Computed values

compound, symmetry, case, functional, remark, result, experimental value
InGaAlN₃, #156, -, PET-OMat-S (machine-learned potential), -, stiffness matrix element C44 72.94 GPa; Hill-averaged Poisson ratio 0.261; empirical-model Hv 13.07 GPa; longitudinal acoustic velocity (polycrystalline average) 6.976 km s⁻¹; polycrystalline shear wave velocity 3.966 km s⁻¹; Debye temperature derived from elastic moduli 561.8 K, -
Cs2KRuH6, Fm-3m, -, r²SCAN+rVV10, "doubtful: the run may have ended in a false, metastable or unconverged electronic or spin state", ΔE_f -0.22 eV atom⁻¹, -
Zn₂Sn₂AsSb₃, #5, -, r²SCAN+D3(BJ)+SOC, -, volume per atom 29.4 Å^3/atom, -
SrAg₂S₂, #141, -, HSE06 hybrid DFT, without LO-TO splitting, maximum zone-center phonon frequency (no LO-TO splitting) 339 cm-1, -
BeMg2O3, Imm2, -, r²SCAN+D3(BJ)-ATM, -, volume per atom 9.9 Å^3/atom, -
IrGe₂, #58, -, r²SCAN-L, -, volume per atom 17.5 Å^3/atom, -
RbNa2SbO4, I-42m, +3% biaxial strain in the (001) plane, r2SCAN meta-GGA, -, strain energy 8.365 meV/atom; average in-plane stress (σ_xx + σ_yy)/2 (tensile > 0) 2.582 GPa, -
Cs₂Ag₂Cd₂Te₃Se, #5, -, r²SCAN+D3(BJ)-ATM, doubtful, reciprocal of the direction-averaged inverse hole effective mass 0.493 m0, -
SrNbNO2, I4cm, +1% uniaxial strain along [110], HSE06 hybrid DFT, -, volume per atom 13.4 Å^3/atom, -
TaRu, #65, -, DFT-LDA, -, volume per atom 15.1 Å^3/atom, TaRu (P4/mmm): volume = 15.79 Å³/atom (diffraction)
BeCdGe2As4, I-42m, on the lattice of BeZnGe2As4, GGA-PBEsol, -, wavenumber of the lowest-lying optical phonon at the Brillouin zone centre (negative if imaginary) 52.68 cm-1, -
Ti₂PtCuIn₂, #187, -, r2SCAN meta-GGA, -, ρ × λ parallel to the c axis 5.256 10⁻¹⁶ Ω m², -
Al₃B₂As₅, #160, -, HSE06 hybrid DFT, -, calculated lowest direct band-gap energy E_dir 1.272 eV, -
Rh₃Cu₆InSn₂, #12, strained +3% in shear between [010] and [100], HSE06 hybrid DFT, -, calculated E_g 0.00 eV, -
AlAgCu2, P4mm, -, GGA-PBEsol, -, room-temperature resistivity 5.7 μΩ cm, -
Tl₄Au₄Se₂TeS, #44, -, HSE06 hybrid DFT, -, density 8.563 g/cc; average nearest-neighbor distance 2.668 Å; cell parameter a 6.706 Å; cell parameter along the b axis 14.34 Å; cell length c 7.754 Å; average distance from the Tl site to its first coordination shell 3.682 Å, -
AuInTe₂, #121, -, mBEEF, -, reciprocal of the direction-averaged inverse hole effective mass 0.504 m0, -
TaIrRhAl, #160, -, GGA-PBEsol, -, calculated E_g 0.00 eV, -
LiH₃SO, #12, -, PBEsol+D3, -, calculated E_g 3.67 eV, -
CsTl₂NbTe₄, #121, -, GW (G0W0@r²SCAN), -, calculated E_g 2.55 eV, -
Ca₂LaTaO₆, #12, -, r2SCAN meta-GGA, -, conduction-band effective mass 0.81 m0, -
SrMgBiH, #129, -, GGA-PBEsol, -, volume per atom 23.2 Å^3/atom, -
Co2Ni2GePb, P4mm, -, DFT-LDA, -, average DOS within approximately ±0.2 eV of the Fermi level 1.229 states/eV per atom; spin polarisation near the Fermi level -50.50 %; highest spin magnetic moment among all atomic sites 0.770 Bohr magnetons, -
NaScPb2O6, R3, -, GGA-PBEsol, -, conduction-band effective mass 0.41 m0, -